HSE06 gives cubic SrBaGe (space group F-43m) (in the BaSrSi lattice) a computed smallest valence-to-conduction band gap at the same k-point of 0.557 eV.
DD-r2SCANH predicts that rhombohedral Li2KP (space group R-3m) has a computed smallest valence-to-conduction band gap at the same k-point of 1.813 eV.
r2SCAN predicts that La3O4Br (space group P4/mmm) has a computed smallest valence-to-conduction band gap at the same k-point of 3.571 eV.
HSE06 gives gamma-tungsten trioxide (uniaxial [010] strain of +1%) (remark: doubtful: the cells may differ in a second way, such as a distortion that only some of them made, so their differences needn't come from the stated change) a computed smallest valence-to-conduction band gap at the same k-point of 2.594 eV, an E_strain of -1.156 meV/atom and a uniaxial stress (tension positive) of -1.039 GPa. When unstrained WO3 (P21/c) is measured, the smallest direct gap is 3.5 eV (direct optical gap, photoelectrochemical).
HSE06 predicts that monoclinic scandium(III) telluride (space group P2_1/m) has a computed smallest valence-to-conduction band gap at the same k-point of 1.043 eV.
HSE06 gives BaPbSe2 (space group P63/mmc) a computed smallest valence-to-conduction band gap at the same k-point of 1.962 eV.
mBJ predicts that NaCa2BiO (space group P4/mmm) has a computed smallest valence-to-conduction band gap at the same k-point of 1.186 eV.
PBEsol predicts that PbHfO3 (space group R3m) (-0.75% biaxial strain in the (0001) plane) has a computed smallest valence-to-conduction band gap at the same k-point of 2.921 eV. In experiments on unstrained PbHfO3 (perovskite, Pbam), the band gap is 3.4 eV (optical measurement).
HISS predicts that tetragonal Ga3BN2P2 (space group P-4m2) has a computed smallest valence-to-conduction band gap at the same k-point of 1.520 eV.
HSE12s gives Cu2CdSnSe2Te2 (space group Fmm2) (remark: doubtful) a computed smallest valence-to-conduction band gap at the same k-point of 0.689 eV.
HSE06 gives InAl4PSb4 (space group I-4) a computed smallest valence-to-conduction band gap at the same k-point of 2.078 eV.
evGW@r2SCAN gives F (space group P63/m) (at 2 GPa) a computed smallest valence-to-conduction band gap at the same k-point of 13.64 eV.